- Sr3MgPtO6 (R-3c): PET-MAD-S 1.6 (machine-learned potential) volume 13.5 Å³/atom; vs lab value: volume = 13.56 Å³/atom (293 K, diffraction)
- ReNbTe4 (P3m1, No. 156): rev-vdW-DF2 density of states within about 0.2 eV of the Fermi level 0.741 states/eV per atom, spin polarisation near the Fermi level 30.39 %, largest spin moment on one atom 0.794 μB
- ordered Al0.25Ga0.75As (Cm, No. 8): LDA density 5.010 g/cm³, mean distance to the nearest neighbour 2.430 Å, lattice constant a 14.75 Å, lattice constant b 3.964 Å, lattice constant c 6.860 Å, β of the conventional cell 117.7 °
- ScYAl2O6 (R32, No. 155): GLLB-SC theoretical band gap 7.03 eV